Simulation summary

At the DFT-PBEsol level, the (110) ScTaFe surface (No. 69) (d_slab = 9.0 Å) (remark: doubtful) shows a WF of 3.75 eV. At the DFT-PBE level, the (101̄1) ZrCo₆Ge₆ surface (No. 191) (d_slab = 7.6 Å) shows a WF of 4.78 eV. At the DFT-r2SCAN level, the (100) LuNi₂B₂C surface (No. 139) (d_slab = 5.2 Å) shows a WF of 4.25 eV. According to DFT-PBE, the (11-20) surface of δ-WN (P-6m2) (10.0 Å film) has a WF of 4.45 eV. Experimentally, WN (phase not stated) has a work function of 5 eV. At the DFT-PBEsol level, the (001) MoP₄ surface (No. 15) (d_slab = 8.1 Å) shows a WF of 4.85 eV. According to WC, the (010) surface of β-ZrSi (Cmcm) (5.0 Å film) has a WF of 3.30 eV. At the DFT-PBEsol level, the (001) CuZr₂ surface (No. 139) (d_slab = 22.1 Å) shows a WF of 4.01 eV. At the DFT-r2SCAN level, the (010) AuCu₄Al₅ surface (No. 8) (d_slab = 6.2 Å) shows a WF of 4.81 eV. According to DFT-PBEsol, the (100) ordered MoAs₀.₅P₀.₅ surface (No. 31) (d_slab = 4.9 Å) has a WF of 4.62 eV. At the DFT-PBE level, the (100) surface of MnP-type PtGe (Pnma) (8.6 Å film) shows a WF of 4.66 eV. At the DFT-PBEsol level, the (112̄0) Si₂CGe surface (No. 156) (d_slab = 8.6 Å) shows a WF of 4.51 eV. At the r²SCAN+rVV10 level, the (010) surface of Pt3NiSi4 (P21/m) (8.8 Å film) shows a WF of 5.03 eV. At the DFT-PBEsol level, the (111) L12 TiPt₃ surface (d_slab = 4.5 Å) shows a WF of 5.44 eV. Experiment gives it a work function of 5.02 eV (single crystal, (111) face, ultraviolet photoelectron spectroscopy). At the DFT (LDA) level, the (001) alpha-MoSi₂ surface (No. 139) (d_slab = 3.9 Å) shows a WF of 4.59 eV. In the lab, MoSi2 (I4/mmm) shows a work function of 4.73 eV. At the WC level, the (11-20) surface of MnBi (P63/mmc) (8.4 Å film) shows a WF of 4.12 eV. According to DFT-PBEsol, the (11-20) surface of In2CO (R3m) (9.2 Å film) (remark: doubtful) has a WF of 4.70 eV. At the DFT-PBEsol level, the (110) Co₂PtNiAl₄ surface (No. 123) (d_slab = 8.0 Å) shows a WF of 4.97 eV. At the DFT-PBE level, the (001) surface of Co2P (Pnma) (6.5 Å film) shows a WF of 4.69 eV. At the DFT-PBE level, the (010) W₃Ge₂Si₄ surface (No. 12) (d_slab = 4.6 Å) shows a WF of 4.59 eV. According to r²SCAN+rVV10, an atomically thin sheet of TaMoS₄ has a WF of 6.12 eV. According to PBEsol+D3(BJ), the (100) T′-La₂CuO₄ surface (d_slab = 10.0 Å) has a WF of 4.39 eV. At the DFT-PBE level, the (100) surface of PtNiAl2 (P21) (9.5 Å film) shows a WF of 4.50 eV. At the SCAN level, the (001) ReSTe surface (No. 216) (d_slab = 10.2 Å) shows a WF of 4.70 eV. At the DFT-PBEsol level, the (110) surface of Co2GaAl (P4/mmm) (4.0 Å film) shows a WF of 4.85 eV. At the DFT-PBE level, the (010) PtNiSi₂ surface (No. 26) (d_slab = 17.6 Å) shows a WF of 4.69 eV. At the DFT-PBE level, a (110)-cut slab of W (around 11 Å in thickness) shows a WF of 4.75 eV. At the DFT-PBEsol level, a (101)-cut slab of Hf₂Ge (roughly 8 Å in thickness, outermost Hf sites occupied by Zn) shows a WF of 4.24 eV. According to DFT-r2SCAN, the (110) Pt surface (No. 225) (d_slab = 6.9 Å) has a WF of 5.00 eV. When it is measured, the work function is 5.4 eV ((110) face). According to DFT-PBEsol, the (010) surface of PtPdSi2 (P21/m) (5.3 Å film) has a WF of 4.76 eV. At the DFT (LDA) level, the (100) Co₂NiSi₆ surface (No. 139) (d_slab = 5.6 Å) shows a WF of 5.07 eV. At the DFT-PBE level, the (001) B20 NiSi surface (No. 198) (d_slab = 8.9 Å) shows a WF of 4.71 eV. As measured, NiSi (Pnma) has a work function of 4.84 eV (approximate value). At the DFT-PBEsol level, the (11-20) surface of ZnSnSb2 (R3m) (8.9 Å film) shows a WF of 4.55 eV.